Simulation summary

LaPdBi2 [P4/nmm] | r²SCAN | transport spin polarisation P_t (negative for minority spin) 0.0 % | minimum plasma frequency over all directions 2.37 eV | maximum plasma frequency over all directions 4.55 eV | ρλ product 18.2 10⁻¹⁶ Ω m² | product of bulk resistivity and mean free path along the most favourable axis 14.0 10⁻¹⁶ Ω m² | ρλ along the worst axis 45.0 10⁻¹⁶ Ω m²
Hf2Hg [I4/mmm] | anisotropic Eliashberg theory in PBEsol | T_c (aniso. Eliashberg) 3.9 K
O-form P2O5 | HSE | net spin moment 0.00 μB/atom
Cs2LuBrF4 [P4/mmm] | HSE | computed lowest direct bandgap 5.16 eV
MnPS3 [C2/m] | HSE | computed lowest direct bandgap 3.00 eV [observed: band gap 3.0 eV (monoclinic)]
orthorhombic Ca2Si [Pnma] | r2SCAN, of the electrons alone, at long wavelengths | optical index n 3.556 | optical birefringence 0.163 [observed: Ca2Si (Pnma): refractive index 3.53 (film, transmission and reflection spectra)]
AgReO4 [P-1] | r²SCAN | formation energy -1.39 eV per atom [observed: AgReO4 (I41/a): formation enthalpy -176 kcal/mol (298 K)]
NaBrF4 [I4/mcm] | r2SCAN+rVV10 | formation energy -1.72 eV per atom
SrNiIn2 [Cmcm] | r²SCAN | hyperbolic bandwidth 0.00 eV | chroma C* 2 | CIE L* 75 | redness (a*) 0.00 | b* -2 | smallest eigenvalue of the plasma frequency tensor 3.31 eV
TiNb2O7 [Cm] | r2SCAN with independent particles and HSE06's gap | high-frequency dielectric constant ε_∞ in the independent-particle approximation 4.82 | Abbe number 20.1 | polarization anisotropy of the absorption onset 0.34 eV | absorption coefficient at 589 nm 0.00 per μm
Ge2SiO6 [P-31m] | r²SCAN | theoretical density 5.81 g/cc | ΔE vs. competing phases 248 meV per atom | cohesion energy 5.25 eV per atom
Ni3MnO4 [R-3m] | r2SCAN+U | V/N 9.6 Å³/atom